Calculated properties

When PbCdAg$_{2}$S$_{2}$Se$_{2}$ (#42) (+3.6% shear strain between [100] and [010]) is calculated with MACE-MPA-0 (machine-learned potential) (remark: without LO-TO splitting), the highest optical phonon frequency at Γ is 254 cm^-1. When tantalum pentoxide (#12) is calculated with DFT (r2SCAN) (remark: without LO-TO splitting), the highest optical phonon frequency at Γ is 1009 cm^-1. When Zn$_{2}$Mg$_{4}$S$_{4}$TeSe (#8) is calculated with DFT (r2SCAN) (remark: without LO-TO splitting), the highest optical phonon frequency at Γ is 352 cm^-1. When CdPt$_{4}$Ba (#216) is calculated with PET-MAD-S 1.6 (machine-learned potential) (remark: without LO-TO splitting), the highest optical phonon frequency at Γ is 195 cm^-1. We ran DFT-LDA on GaCd$_{2}$AgSe$_{4}$ (#121) (remark: without LO-TO splitting) and found that its highest optical phonon frequency at Γ is 247 cm^-1. We ran DFT (PBEsol) on YBi3O4Se2 (Amm2) (-0.5% biaxial strain in the (001) plane) (remark: without LO-TO splitting) and found that its highest optical phonon frequency at Γ is 525 cm^-1. When InNi$_{2}$Y$_{2}$ (#71) is calculated with PET-OMat-S (machine-learned potential) (remark: without LO-TO splitting), the highest optical phonon frequency at Γ is 208 cm^-1. When Gd$_{2}$BaO$_{3}$ (#164) is calculated with MACE-MPA-0 (machine-learned potential) (remark: not the ground state; without LO-TO splitting), the highest optical phonon frequency at Γ is 312 cm^-1. We ran DFT (PBEsol) on ordered CoPSe$_{0.25}$S$_{0.75}$ (#146) (+1.2% biaxial strain in the (10-10) plane) (remark: without LO-TO splitting) and found that its highest optical phonon frequency at Γ is 453 cm^-1. When Mg4RhAg (P4/mmm) is calculated with DFT-LDA (remark: without LO-TO splitting), the highest optical phonon frequency at Γ is 347 cm^-1. When BaLaCu2Bi2 (P-3m1) is calculated with DFT (PBEsol) (remark: without LO-TO splitting), the highest optical phonon frequency at Γ is 170 cm^-1. We ran DFT (PBEsol) on Rb2HfCl2I4 (C2/m) (-0.5% uniaxial strain along [100]) (remark: without LO-TO splitting) and found that its highest optical phonon frequency at Γ is 291 cm^-1. When SiC (3C (zinc blende), F-43m) is measured, the highest zone-centre phonon is 797.5 cm⁻¹ (292 K, FTIR reflectance). We ran DFT-LDA on SiC (C2/m) (remark: without LO-TO splitting) and found that its highest optical phonon frequency at Γ is 984 cm^-1. We ran DFT (PBEsol) on Be4IrIn (F-43m) (remark: without LO-TO splitting) and found that its highest optical phonon frequency at Γ is 673 cm^-1. When AlTi$_{2}$HfB (#123) is calculated with PET-MAD-S 1.6 (machine-learned potential) (remark: without LO-TO splitting), the highest optical phonon frequency at Γ is 658 cm^-1. We ran hybrid DFT (HSE06) on Mn$_{3}$Nb$_{2}$Si (#166) (remark: doubtful: the cells may be in different spin or electronic states, so their differences needn't come from the stated change; without LO-TO splitting) and found that its highest optical phonon frequency at Γ is 453 cm^-1. We ran DFT (r2SCAN) on ZnCd$_{2}$BeSe$_{4}$ (#160) (remark: without LO-TO splitting) and found that its highest optical phonon frequency at Γ is 528 cm^-1. We ran MACE-MPA-0 (machine-learned potential) on In$_{2}$Zn$_{3}$PdZr$_{2}$ (#115) (remark: without LO-TO splitting) and found that its highest optical phonon frequency at Γ is 202 cm^-1. We ran DFT (r2SCAN) on Ti3NbAl4 (Pm) (remark: without LO-TO splitting) and found that its highest optical phonon frequency at Γ is 370 cm^-1. When ordered MgAl$_{0.5}$In$_{1.5}$O$_{4}$ (#166) (on the lattice of Mg2AlGa3O8) is calculated with DFT (PBEsol) (remark: without LO-TO splitting), the highest optical phonon frequency at Γ is 771 cm^-1. When InSbCl$_{6}$ (#149) is calculated with rVV10 (remark: without LO-TO splitting), the highest optical phonon frequency at Γ is 248 cm^-1. When SrRhSi (P4/nmm) is calculated with PET-OMat-S (machine-learned potential) (remark: without LO-TO splitting), the highest optical phonon frequency at Γ is 349 cm^-1. When Fe5W3 (R32) is calculated with hybrid DFT (HSE06) (remark: without LO-TO splitting), the highest optical phonon frequency at Γ is 307 cm^-1. When Cu$_{10}$PtCo (#12) (at 6 GPa) is calculated with MACE-MPA-0 (machine-learned potential) (remark: without LO-TO splitting), the highest optical phonon frequency at Γ is 262 cm^-1. When InRb$_{2}$KF$_{4}$ (#6) is calculated with DFT (PBEsol) (remark: without LO-TO splitting), the highest optical phonon frequency at Γ is 280 cm^-1. When Al$_{4}$PdIr (#12) is calculated with MACE-MPA-0 (machine-learned potential) (remark: without LO-TO splitting), the highest optical phonon frequency at Γ is 407 cm^-1. When Sn$_{4}$NiCo (#166) is calculated with HSE12s (remark: without LO-TO splitting), the highest optical phonon frequency at Γ is 205 cm^-1. We ran rVV10 on H5NCl2 (Imm2) (at 4 GPa) (remark: without LO-TO splitting) and found that its highest optical phonon frequency at Γ is 3175 cm^-1. When ordered InP$_{0.25}$As$_{0.5}$Sb$_{0.25}$ (#160) is calculated with DFT (r2SCAN) (remark: without LO-TO splitting), the highest optical phonon frequency at Γ is 309 cm^-1. We ran SevenNet-0 (machine-learned potential) on ZnNi4AlP (P4/mmm) (remark: without LO-TO splitting) and found that its highest optical phonon frequency at Γ is 310 cm^-1. We ran GAM on HgRb$_{4}$P$_{2}$ (#166) (remark: without LO-TO splitting) and found that its highest optical phonon frequency at Γ is 306 cm^-1. When ordered K$_{0.5}$Na$_{0.5}$AgC$_{2}$N$_{2}$ (#10) (at 2 GPa) is calculated with hybrid DFT (HSE06) (remark: without LO-TO splitting), the highest optical phonon frequency at Γ is 2262 cm^-1.